First-principles data

Ga₂BAlN₃As [Pm] was studied in MACE-MPA-0 (machine-learned potential), where its formation energy per atom equals -0.5 eV/atom.
Within vdW-DF-cx, Ca2AuZn2 [Immm] is found to have a formation energy per atom of -0.5 eV/atom.
Within HSE, YTiB₄ [Pmmm] (1:1 superlattice) (remark: doubtful: it includes the strain energy of another functional's geometry) is found to have a formation energy per atom of -0.8 eV/atom.
Within vdW-DF, Pb4SnSTe4 [R-3m] (remark: doubtful: it includes the strain energy of another functional's geometry) is found to have a formation energy per atom of -0.4 eV/atom.
Pt₇Mg [Fm-3m] was studied in r²SCAN, where its formation energy per atom equals -0.4 eV/atom. Experiment gives it a formation enthalpy of -211.2 kJ/mol (powder, 298 K, solution calorimetry in liquid tin).
MgLu₂SiO₆ [R-3] was studied in HSE (remark: doubtful: it includes the strain energy of another functional's geometry), where its formation energy per atom equals -3.2 eV/atom.
Within r²SCAN, MgY₂HfO₆ [R-3] is found to have a formation energy per atom of -3.7 eV/atom.
Within r²SCAN, Ba₄Pd₂CuAuP₄ [Imm2] is found to have a formation energy per atom of -1.0 eV/atom.
RuAsO₄ [I4₁md] was studied in GGA-PBEsol, where its formation energy per atom equals -1.1 eV/atom.
Within MACE-MPA-0 (machine-learned potential), CdSb₂ [I4₁22] is found to have a formation energy per atom of 0.0 eV/atom.
PbMgSnTe₃ [Imm2] was studied in r²SCAN, where its formation energy per atom equals -0.6 eV/atom.
ZrCo₃Al₂ [P4/mmm] was studied in rVV10 (remark: doubtful: it includes the strain energy of another functional's geometry), where its formation energy per atom equals -0.5 eV/atom.
Within GGA-PBEsol, Ca₂Pd₂Ru₂SiGe₃ [C2] is found to have a formation energy per atom of -0.7 eV/atom.
CsRb₃Tl₂In₂Te₄ [Pm] was studied in r²SCAN, where its formation energy per atom equals -0.8 eV/atom.
Within GGA-PBEsol, Y2AsSe [Pmmn] is found to have a formation energy per atom of -1.8 eV/atom.
Zr₂Sb₂S [I4/mmm] was studied in r²SCAN, where its formation energy per atom equals -0.7 eV/atom.
Within PET-OMat-S (machine-learned potential), Ca₄Pd₄LiZn [C2/m] is found to have a formation energy per atom of -0.7 eV/atom.
CaPdH₂ [R-3m] was studied in GGA-PBEsol, where its formation energy per atom equals -0.5 eV/atom.
Within RPA@r2SCAN, MoCrB₂ [Amm2] is found to have a formation energy per atom of -0.5 eV/atom.
Within LDA, In₅Ga₂Sb₇ [I-4m2] (remark: doubtful: it includes the strain energy of another functional's geometry) is found to have a formation energy per atom of -0.1 eV/atom.
Within HSE, Sr₂IrRhN₂ [Pmmm] (remark: doubtful: it includes the strain energy of another functional's geometry) is found to have a formation energy per atom of -0.6 eV/atom.
Within SOGGA11, ScHfS [P4/nmm] is found to have a formation energy per atom of -1.3 eV/atom.
half-Heusler VRuSb was studied in AM05, where its formation energy per atom equals -0.2 eV/atom.
Ga4PSb3 [R3m] was studied in r²SCAN, where its formation energy per atom equals -0.2 eV/atom.